DFT results

crystal & space group & theory & remark & result & experiment \\
\hline
Na$_{3}$Ni$_{2}$SbO$_{6}$ & Fddd & DFT (r2SCAN) & - & maximum local magnetic moment 1.62 μB; net magnetization 0.00 T; FM stabilisation energy against the most favourable competing order -46 meV per magnetic atom & - \\
Ge$_{2}$MoCl$_{7}$ & P3 & r2SCAN+D4 & - & maximum local magnetic moment 1.71 μB; net magnetization 0.00 T; FM stabilisation energy against the most favourable competing order -111 meV per magnetic atom & - \\
Sr2CoO3F & P4/nmm & DFT (PBE) & - & maximum local magnetic moment 2.00 μB; net magnetization 0.00 T; absolute spin polarisation at the Fermi level 0.0 %; FM stabilisation energy against the most favourable competing order -81 meV per magnetic atom & Sr2CoO3F (alloy, I4/mmm): ordered moment = 3.18 μB (for Co, 3 K, neutron powder diffraction) \\
MnCrCl$_{4}$ & P2$_{1}$2$_{1}$2 & r2SCAN+U & - & maximum local magnetic moment 4.45 μB; net magnetization 0.00 T; FM stabilisation energy against the most favourable competing order -17 meV per magnetic atom & - \\
NaMnSbO3 & P-1 & r2SCAN+U & - & maximum local magnetic moment 3.98 μB; net magnetization 0.00 T; FM stabilisation energy against the most favourable competing order -19.2 meV per magnetic atom & - \\
MnCaNa2Cl6 & R-3, No. 148 & r2SCAN+U & the magnetic order is undecided & maximum local magnetic moment 4.52 μB; net magnetization 0.23 T; FM stabilisation energy against the most favourable competing order 0.0 meV per magnetic atom & - \\
MnZnGe$_{2}$As$_{4}$ & P222$_{1}$ & DFT (r2SCAN) & - & maximum local magnetic moment 4.06 μB; net magnetization 0.00 T; FM stabilisation energy against the most favourable competing order -87 meV per magnetic atom & - \\
Ba$_{2}$Eu(BO$_{3}$)$_{2}$ & Cm & DFT (r2SCAN) & - & maximum local magnetic moment 6.77 μB; net magnetization 0.50 T; FM stabilisation energy against the most favourable competing order 0.0 meV per magnetic atom & - \\
K2CrF4 & I4/mmm & r2SCAN+U & - & maximum local magnetic moment 3.11 μB; net magnetization 0.00 T; FM stabilisation energy against the most favourable competing order -7 meV per magnetic atom & - \\
GaVWO$_{6}$ & P4$_{2}$nm & DFT (PBE) & - & maximum local magnetic moment 1.26 μB; net magnetization 0.00 T; absolute spin polarisation at the Fermi level 0.0 %; FM stabilisation energy against the most favourable competing order -1 meV per magnetic atom & - \\
Li2MnAs & F-43m & DFT (PBE) & - & maximum local magnetic moment 3.55 μB; net magnetization 0.80 T; absolute spin polarisation at the Fermi level 74 %; FM stabilisation energy against the most favourable competing order 55 meV per magnetic atom & - \\
CoMnTc2O6 & R3 & r2SCAN+U & - & maximum local magnetic moment 4.04 μB; net magnetization 0.21 T; FM stabilisation energy against the most favourable competing order -166 meV per magnetic atom & - \\
Mn$_{2}$VO$_{4}$ & Cm & r2SCAN+U & - & maximum local magnetic moment 4.13 μB; net magnetization 0.00 T; FM stabilisation energy against the most favourable competing order -21.2 meV per magnetic atom & - \\
ZrFeRh$_{2}$ & Fm$\bar{3}$m & DFT (r2SCAN) & - & maximum local magnetic moment 3.40 μB; net magnetization 0.76 T; absolute spin polarisation at the Fermi level 65 %; FM stabilisation energy against the most favourable competing order 18.1 meV per magnetic atom & - \\
V$_{3}$Fe$_{2}$RuSb$_{3}$ & Imm2 & r2SCAN+rVV10 & - & maximum local magnetic moment 1.53 μB; net magnetization 0.00 T; absolute spin polarisation at the Fermi level 100 % & - \\
FeAmO$_{3}$ & Pnma & r2SCAN+U & - & maximum local magnetic moment 5.43 μB; net magnetization 1.18 T; FM stabilisation energy against the most favourable competing order -147 meV per magnetic atom & - \\